| Crystal | Symmetry | experiment | Theory | Formation energy [eV per atom] |
|---|---|---|---|---|
| chalcopyrite copper gallium selenide | - | formation enthalpy = -316.6 kJ/mol, or -0.8203 eV/atom | PBE | -0.48 |
| YCu | Pm-3m | formation enthalpy = -39 kJ/mol | HSE06+D3 | -0.21 |
| Cr3B4 | Immm | formation enthalpy = -281.2 kJ/mol (orthorhombic, 298 K) | PET-OMat (a learned potential that was trained on PBE), at its own relaxed structure and not DFT's | -0.46 |
| Mo3Sb7 (molybdenum antimonide) | Im-3m | - | r2SCANh | -0.01 |
| BiVO2(SeO3)2 | P21/c | - | optB86b-vdW | -1.45 |
| hexagonal terbium indate | P63cm | - | HSE06 | -2.66 |
| Mg2GeSe4 | Pnma | - | vdW-DF2 | -0.87 |
| kyawthuite (bismuth antimonate) | - | - | r2SCAN0 | -1.48 |
| FeSi-type osmium monosilicide | - | formation enthalpy = -65.2 kJ/mol, or -0.338 eV/atom (298 K) | rVV10 | -0.23 |
| beta-potassium chromate(VI) | - | formation enthalpy = -1403.7 kJ/mol (298 K) | revPBE+D3 | -2.02 |
| θ-Fe4Al13 | - | - | revPBE+D3 | -0.34 |
| ZnCr2Se4 | Fd-3m | - | r2SCAN0 | -1.02 |
| GdIn3 | Pm-3m | - | rVV10 | -0.41 |
| TeCl4 (tellurium tetrachloride) | C2/c | formation enthalpy = -323 kJ/mol (298 K) | PBEsol | -0.68 |
| A15 Ti3Ir | - | - | revPBE | -0.56 |
| orthorhombic BaBr2 | Pnma | formation enthalpy = -757.3 kJ/mol, or -2.616 eV/atom (298 K) | r2SCAN0 | -2.66 |
| Sb2O3 (antimony(III) oxide) | Fd-3m | formation enthalpy = -1409.2 kJ/mol for Sb4O6 (cubic, 298 K) | r2SCAN | -1.41 |
| EuSe2 | I4/mcm | - | PBEsol | -1.41 |
| Tl2CdSnSe4 | I-42m | - | r2SCAN | -0.57 |
| RbCu2VS4 | Ama2 | - | r2SCAN | -0.99 |
| Mn5Si3-type Y5Si3 | - | - | LDA | -0.77 |
| NaFeO2 (sodium ferrite) | Pna21 | formation enthalpy = -698.3 kJ/mol, or -1.809 eV/atom (orthorhombic, 298 K) | revTPSS | -1.47 |
| defect chalcopyrite mercury thiogallate | - | - | HSE06 | -0.67 |
| KBiSe2 | R-3m | - | revPBE+D3 | -0.83 |